Calculated properties

Q: What does DFT-PBEsol give for Hf4Al2CN (space group P-3m1) (remark: doubtful)?
A: The average volume per atom is 15.8 A^3/atom.

Task: estimate the PET-OMAD-S (machine-learned potential) result for Ba3SrMo4O16 (space group P1) (+0.75% biaxial strain in the (010) plane).
Answer: average volume per atom 16.0 A^3/atom

Q: What does DFT-PBEsol give for VZr (space group Pm-3m) (-1.2% strain applied along the [001] axis)?
A: The average volume per atom is 18.2 A^3/atom.

Task: estimate the PET-MAD-S 1.6 (machine-learned potential) result for Ag2CuIn (space group P3m1) (-0.75% (0001) biaxial strain).
Answer: average volume per atom 17.3 A^3/atom

Task: estimate the LAK result for LaNbO4 (space group P-4m2).
Answer: average volume per atom 13.2 A^3/atom
As measured, LaNbO4 (C2/c) has a volume of 13.95 Å³/atom (diffraction).

Task: estimate the PET-MAD-S 1.6 (machine-learned potential) result for ordered Pb3P0.5As1.5 (space group R-3m).
Answer: average volume per atom 33.2 A^3/atom

Q: What does DFT-PBEsol give for Cu2AsCl (space group P3m1)?
A: The average volume per atom is 16.6 A^3/atom.

Q: What does PET-OMat-S+D3(BJ) (machine-learned potential) give for TiSiC2 (space group P63mc)?
A: The average volume per atom is 11.6 A^3/atom.

Q: What does DFT-PBEsol give for Pb3Se2Te (space group C2/m) (Immm order)?
A: The average volume per atom is 30.0 A^3/atom.

Q: What does RPBE give for Pb3ZrTi2O9 (space group Cmm2) (at 7.5 GPa)?
A: The average volume per atom is 13.3 A^3/atom.

Task: estimate the DFT-PBEsol result for CdHg2S3 (space group Imm2).
Answer: average volume per atom 25.3 A^3/atom

Task: estimate the MACE-MPA-0 (machine-learned potential) result for CaCuOS (space group Cmcm) (remark: doubtful: it relaxed to a cell whose proportions differ from the given one's by over 8%).
Answer: average volume per atom 15.7 A^3/atom

Task: estimate the DFT-PBEsol result for Si2CGe (space group I-42d) (-1% (001) biaxial strain).
Answer: average volume per atom 14.6 A^3/atom

Q: What does DFT-PBE give for Pr4CoGa12 (space group Im-3m)?
A: The average volume per atom is 20.1 A^3/atom.

Q: What does PET-OMat-S (machine-learned potential) give for Heusler TiNi2In?
A: The average volume per atom is 14.3 A^3/atom.

Q: What does SevenNet-0 (machine-learned potential) give for ordered Mg0.4Zn0.6O (space group Imm2) (+3% (010) biaxial strain)?
A: The average volume per atom is 12.8 A^3/atom.

Task: estimate the SevenNet-l3i5 (machine-learned potential) result for CoCuAl (space group Pm) (P = 5 GPa).
Answer: average volume per atom 11.8 A^3/atom

Task: estimate the PBE+U result for Mn7Fe4CuO16 (space group C222).
Answer: average volume per atom 11.4 A^3/atom

Task: estimate the PET-OMat-S (machine-learned potential) result for Al2Pb (space group Fm-3m).
Answer: average volume per atom 27.6 A^3/atom

Q: What does DFT-PBEsol give for layered alpha-LiAlO2 (+0.5% strain applied along the [0001] axis)?
A: The average volume per atom is 8.1 A^3/atom.
Experimentally, unstrained LiAlO2 (P41212) has a volume of 10.52 Å³/atom (diffraction).

Q: What does PET-MAD-S 1.6 (machine-learned potential) give for Ba2PbSn3O9 (space group P4/mmm) (at 10 GPa)?
A: The average volume per atom is 13.2 A^3/atom.

Q: What does MACE-MPA-0 (machine-learned potential) give for GeSc2Te4 (space group I-4m2)?
A: The average volume per atom is 29.6 A^3/atom.

Q: What does rev-vdW-DF2 give for Ge2Bi4Se3Te5 (space group R3m)?
A: The average volume per atom is 29.4 A^3/atom.

Q: What does SevenNet-0 (machine-learned potential) give for Sr2TiSnO6 (space group P4/mmm)?
A: The average volume per atom is 13.1 A^3/atom.